DFT results

monoclinic Ag<sub>2</sub>CdSiSe<sub>3</sub>S [#8], cobalt replacing silicon by the study of a defect (r²SCAN+rVV10, against HSE06's band edges) => defect formation enthalpy at mid-gap E<sub>F</sub> under the growth conditions most favourable to the defect 1.08 eV, formation energy of the defect on its preferred site (Fermi level at midgap, most favourable chemical potentials) 1.08 eV
orthorhombic Cd<sub>2</sub>GeO<sub>4</sub> [#62] by DFT-HSE06 => theoretical bandgap energy 3.06 eV; vs expt.: band gap = 3.15 eV (indirect)
Li11Nb12O36 [P1], (10-4) surface by DFT-r2SCAN => surface energy γ 0.76 J m⁻²
monoclinic As<sub>2</sub>TeSe<sub>2</sub> [#12] by r²SCAN+rVV10 => heat of formation -0.09 eV atom⁻¹
tetragonal MgSb<sub>2</sub>O<sub>4</sub>(100) surface [#135] by DFT-r2SCAN => surface energy γ 0.50 J m⁻²
trigonal Gd<sub>2</sub>HfN<sub>3</sub> [#164] by DFT-r2SCAN => K<sub>0</sub> 196 GPa
monoclinic Tl<sub>4</sub>SiS<sub>4</sub> [#9] by r²SCAN+rVV10 => heat of formation -0.63 eV atom⁻¹
orthorhombic Hf<sub>2</sub>TiN [#71] by DFT-PBEsol => D<sub>calc</sub> 10.95 g/cm^3, energy relative to competing phases 51 meV/atom, total DOS at the Fermi energy 0.56 per eV per atom
orthorhombic CaRh<sub>2</sub>O<sub>4</sub> [#62] by DD-r²SCANH with spin-orbit coupling => theoretical bandgap energy 2.54 eV
rhombohedral Pt<sub>3</sub>GaB(0001) surface [#155] by RPA, on RPBE's structures => adsorption energy of CO in the random phase approximation -0.59 eV
orthorhombic KAuHg [#62], neutral potassium vacancy by DFT-r2SCAN => total magnetic moment difference (cell with one vacancy minus perfect cell) 0.00 Bohr magnetons
trigonal Ga<sub>36</sub>PN<sub>35</sub> [#156] by r²SCANh => net magnetic moment μ 0.00 μ_B/atom
orthorhombic Zr<sub>2</sub>CuGe<sub>4</sub> [#63] by RPBE (remark: +0.68 eV on another face) => H adsorption energy minus OH adsorption energy (RPBE) 0.33 eV
cubic AcNi<sub>2</sub> [#227] by DFT-r2SCAN => atomic volume 17.8 Å³/atom
trigonal Ba<sub>4</sub>Ir<sub>2</sub>O<sub>9</sub> [#150], neutral oxygen vacancy by DFT-r2SCAN => total magnetic moment difference (cell with one vacancy minus perfect cell) 1.07 Bohr magnetons
tetragonal La<sub>3</sub>Nb<sub>2</sub>N<sub>6</sub>(103) surface [#139] by RPBE => E<sub>ads</sub> of CO (RPBE) -1.42 eV
tetragonal ZrAl<sub>2</sub>Ge(110) surface [#139] by DFT-PBEsol => surface energy γ 1.40 J m⁻²
CaAcHg2 [Fm-3m] by DFT-r2SCAN => G-modulus 19 GPa, modulus of elasticity 50 GPa
zircon-type ZrSiO<sub>4</sub>, neutral oxygen vacancy by r²SCAN0 => total magnetic moment difference (cell with one vacancy minus perfect cell) 0.00 Bohr magnetons
orthorhombic Sc<sub>2</sub>Rh<sub>5</sub>Sb [#55] by DFT-r2SCAN => mean energy for a set of vacant lattice sites 1.93 eV
triclinic Ca<sub>8</sub>La<sub>8</sub>Mn<sub>7</sub>Fe<sub>8</sub>ZrO<sub>48</sub> [#1] by r²SCAN+U => net magnetic moment μ 0.76 μ_B/atom
hexagonal LaPd<sub>2</sub>Ga<sub>3</sub> [#191] by DFT-r2SCAN => atomic volume 18.3 Å³/atom; vs expt.: volume = 18.29 Å³/atom (diffraction)
cubic Mg<sub>4</sub>Te<sub>3</sub>S [#215] by r²SCAN+rVV10 => atomic volume 30.3 Å³/atom
Sc11Ge10 [I4/mmm] by DFT-r2SCAN => atomic volume 19.2 Å³/atom
Cu2HgSnTe2Se2 [Fmm2] by DFT-r2SCAN => atomic volume 27.4 Å³/atom
SrGaTaO5 [C2/c] by r²SCAN+U ΔSCF, scaled to measurement => est. first 4f-to-5d transition energy of Ce(III) in absorption 3.65 eV
orthorhombic LiCu<sub>24</sub>Al<sub>7</sub> [#44] by DFT-r2SCAN => D<sub>calc</sub> 7.44 g/cm^3, energy relative to competing phases 1 meV/atom, cohesion energy 3.94 eV atom⁻¹, total DOS at the Fermi energy 0.28 per eV per atom
monoclinic Zr<sub>6</sub>N<sub>5</sub> [#12] by DFT-r2SCAN => atomic volume 13.2 Å³/atom
scheelite-type YVO<sub>4</sub> [#88] by r²SCAN+rVV10 => atomic volume 11.7 Å³/atom; vs expt.: YVO4 (I41/amd): volume = 13.28 Å³/atom (diffraction)
orthorhombic YRhO<sub>3</sub> [#62] by DFT-PBEsol => K<sub>0</sub> 206 GPa
monoclinic K<sub>3</sub>GaO<sub>3</sub> [#12] by DFT-r2SCAN => D<sub>calc</sub> 3.15 g/cm^3, energy relative to competing phases -34 meV/atom, cohesion energy 3.75 eV atom⁻¹
SrCaO2 [I41/amd] by r²SCAN (on a learned potential's structures, which DFT didn't relax again where its forces were small, with any size correction from that potential's own relaxations) => V_O hopping barrier E<sub>mig</sub> for the easiest percolating pathway 0.82 eV